First-principles data

B₂NSb [#187] / rev-vdW-DF2 / cell volume per atom 18.0 Å³ per atom
Co₃NiTi₂ [#38] / SevenNet-l3i5 (machine-learned potential) (remark: doubtful: it relaxed to a cell whose proportions differ from the given one's by over 8%) / cell volume per atom 12.3 Å³ per atom
Fe₆AgP₄ [#187] / PBE / cell volume per atom 11.6 Å³ per atom
rock-salt HfN / r2SCAN / cell volume per atom 11.5 Å³ per atom [observed: volume 11.53 Å³/atom (diffraction)]
Ba₃SrSi₈ [#155] / PET-OMat-S (machine-learned potential) / cell volume per atom 25.3 Å³ per atom
Hf2W [Cmmm] / PET-MAD-S 1.6 (machine-learned potential) / cell volume per atom 19.7 Å³ per atom
alpha-CdIn₂Se₄, -1.2% uniaxial strain along [100] / CHGNet 0.3.0 (machine-learned potential) / cell volume per atom 31.4 Å³ per atom
Mo₂MnB₂ [#127] / PBEsol (remark: not the ground state) / cell volume per atom 10.4 Å³ per atom
PdAl₂ [#225] / PET-MAD-S 1.6 (machine-learned potential) / cell volume per atom 17.3 Å³ per atom
Mn4Co4CN [P4/mmm] / PBEsol / cell volume per atom 10.2 Å³ per atom
ferroelectric LiNbO₃, -0.5% uniaxial strain along [11-20] / PET-OMAD-S (machine-learned potential) / cell volume per atom 10.5 Å³ per atom [observed: unstrained LiNbO3 (R3c): volume 10.62 Å³/atom (293 K, diffraction)]
theta-Al₂O₃, -3% biaxial strain in the (001) plane / SevenNet-l3i5 (machine-learned potential) / cell volume per atom 9.2 Å³ per atom [observed: unstrained Al2O3 (C2/m): volume 9.37 Å³/atom (diffraction)]